{"formula": "CaMg4Pd", "sg": "Cmcm, No. 63", "case": "wavelength: 532, thickness: 10", "xc": "PBEsol, from the optical spectrum", "plasma frequency ωp of the free electrons [eV]": 5.03}
{"formula": "K2HfS2F2", "sg": "C2/m, No. 12", "xc": "r2SCAN+rVV10", "density [g/cc]": 4.08, "decomposition energy ΔEd (compound minus competing phases) [meV/atom]": -51, "E_coh per atom [eV/atom]": 5.00}
{"formula": "CaLaN2H", "sg": "R3m, No. 160", "xc": "r2SCAN, of the electrons alone, at long wavelengths", "birefringence Δn": 0.173, "refraction index": 2.508}
{"formula": "Li4La7Sb5O24", "sg": "R3, No. 146", "xc": "DFT (r2SCAN)", "density [g/cc]": 6.47, "decomposition energy ΔEd (compound minus competing phases) [meV/atom]": 36, "E_coh per atom [eV/atom]": 5.55}
{"formula": "Sr2HfSnO6", "sg": "P21/c, No. 14", "xc": "DFT (r2SCAN)", "maximum eigenvalue of the hole effective-mass tensor [m_0]": 3.34, "energy separation to the next band at the valence band maximum [eV]": 0.00, "minimum interband spacing to the next-higher band over near-edge electron states [eV]": 1.35, "minimum splitting between the top two valence bands near the VBM [eV]": 0.00, "energy of the lowest opposite-spin conduction state above the conduction band minimum [eV]": 0.00, "energy separation between the VBM and the opposite-spin valence band edge [eV]": 0.00}
{"formula": "Zn2SnO4", "sg": "Pbam, No. 55", "xc": "hybrid DFT (HSE06)", "theoretical lowest direct bandgap [eV]": 3.15}
{"formula": "CaIn3", "sg": "Pm-3m, No. 221", "case": "wavelength: 532, thickness: 10", "xc": "DFT (r2SCAN)", "color coordinate b*": 1, "chroma C*": 1, "solar absorptance of a flat surface [%]": 17, "luminous transmittance in daylight (10 nm film) [%]": 23, "bandwidth of hyperbolic dispersion [eV]": 0.00, "reflectance contrast between polarisations at 532 nm [points]": 0}
{"formula": "HCN", "sg": "Imm2, No. 44", "xc": "r2SCAN+rVV10", "net magnetization [μB/atom]": 0.0}
{"formula": "chalcopyrite CuAlTe2", "case": "gap: HSE06, wavelength: 800, thickness: 500", "xc": "r2SCAN with independent particles and HSE06's gap, at 800 nm", "sub-direct-gap refractive index n(800 nm)": 2.98, "optical birefringence at λ = 800 nm (provided ħω is below the direct bandgap)": 0.007}
{"formula": "rock-salt BN", "xc": "DFT (r2SCAN)", "net magnetization [μB/atom]": 0.0}
{"formula": "PtSiS", "sg": "P213", "xc": "DFT (r2SCAN)", "density [g/cc]": 8.65, "decomposition energy ΔEd (compound minus competing phases) [meV/atom]": 36, "E_coh per atom [eV/atom]": 5.23}
{"formula": "Zr3Cd", "sg": "P4/mmm, No. 123", "case": "spin-paired calculation", "xc": "DFT (r2SCAN)", "cell volume per atom [Å³/atom]": 23}
{"formula": "Cs3AuCN2", "sg": "Pmmm, No. 47", "xc": "r2SCAN+rVV10", "formation energy [eV/atom]": -0.5}
{"formula": "La4NiN4", "sg": "I4/mmm, No. 139", "xc": "DFT-PBEsol", "density [g/cc]": 7.18, "density of states at the Fermi level [per eV per atom]": 0.33}
{"formula": "LiMgAlH6", "sg": "P321", "xc": "hybrid DFT (HSE06)", "theoretical lowest direct bandgap [eV]": 4.76}
{"formula": "Li2NiNCl", "sg": "P4/mmm, No. 123", "xc": "DFT (r2SCAN)", "max. atomic moment [μB]": 0.97, "magnetization [T]": 0.00, "lowest energy among non-FM spin configurations, referenced to FM [meV per magnetic atom]": -164}
{"formula": "BaZrP2", "sg": "R-3m, No. 166", "xc": "DFT (r2SCAN)", "formation energy [eV/atom]": -1.4}
{"formula": "(NH4)2NaGaF6", "sg": "Fm-3m", "xc": "DFT (r2SCAN)", "density [g/cc]": 2.66, "decomposition energy ΔEd (compound minus competing phases) [meV/atom]": -7, "E_coh per atom [eV/atom]": 3.71}
{"formula": "RaBaTi2O6", "sg": "R3m, No. 160", "xc": "DFT (r2SCAN)", "cell volume per atom [Å³/atom]": 13}
{"formula": "TlBiGe2Se6", "sg": "P1", "xc": "r2SCAN+rVV10", "static relative permittivity": 18}
{"formula": "Hf4CN3", "sg": "R-3m, No. 166", "xc": "DFT-PBEsol", "theoretical VBM–CBM gap [eV]": 0.0}
{"formula": "Hg3In2Se6", "sg": "R3", "xc": "r2SCAN+rVV10", "cell volume per atom [Å³/atom]": 29}
{"formula": "MgTa2C3", "sg": "Immm, No. 71", "xc": "DFT (r2SCAN)", "density [g/cc]": 10.43, "E_coh per atom [eV/atom]": 7.10, "density of states at the Fermi level [per eV per atom]": 0.134}
{"formula": "cubic Sr2CdWO6", "xc": "r2SCAN, averaged at 300 K", "avg. mh* [m_0]": 0.72}
{"formula": "SrV2O6", "sg": "C2/m, No. 12", "xc": "DFT-PBEsol", "cell volume per atom [Å³/atom]": 16, "measured": "SrV2O6 (Pnma): volume = 12.49 Å³/atom (diffraction)"}
{"formula": "zinc-blende GaAs", "sg": "F-43m, No. 216", "xc": "PBEsol, Reuss's bound at 300 K", "PBEsol-calculated K_Reuss at room temperature [GPa]": 67.5, "measured": "bulk modulus = 75.5 GPa (zincblende, 300 K)"}
{"formula": "Rb3NbS4", "sg": "I-43m, No. 217", "xc": "hybrid DFT (HSE06)", "theoretical lowest direct bandgap [eV]": 3.22}
{"formula": "YGa", "sg": "Cmcm", "xc": "DFT (r2SCAN)", "cell volume per atom [Å³/atom]": 24, "measured": "volume = 23.79 Å³/atom (diffraction)"}
{"formula": "KSb4F13", "sg": "I4/m, No. 87", "xc": "HSE06+D3", "formation energy [eV/atom]": -2.4}
{"formula": "Cu2CdSiSe4", "sg": "Pmn21", "xc": "r2SCAN, averaged at 300 K", "avg. mh* [m_0]": 0.83}
{"formula": "CsGaCl4", "sg": "I41/a, No. 88", "case": "gap: HSE06, wavelength: 589, thickness: 500", "xc": "r2SCAN+rVV10 with independent particles and HSE06's gap, where absorption reaches 1 per μm", "remark": "by direct transitions alone, 0.14 eV above the indirect gap", "photon energy at which the absorption coefficient reaches 1 μm⁻¹ [eV]": 6.16}
{"formula": "Na2CuGaP2", "sg": "Pmmn", "xc": "r2SCAN+rVV10 with independent particles and HSE06's gap", "high-frequency dielectric constant ε∞ in the independent-particle approximation": 9.84, "polarization anisotropy of the absorption onset [eV]": 1.23, "maximum theoretical power conversion efficiency (PCE) of a solar absorber layer 500 nm thick [%]": 24.8, "absorption coefficient at 589 nm [per μm]": 6.57}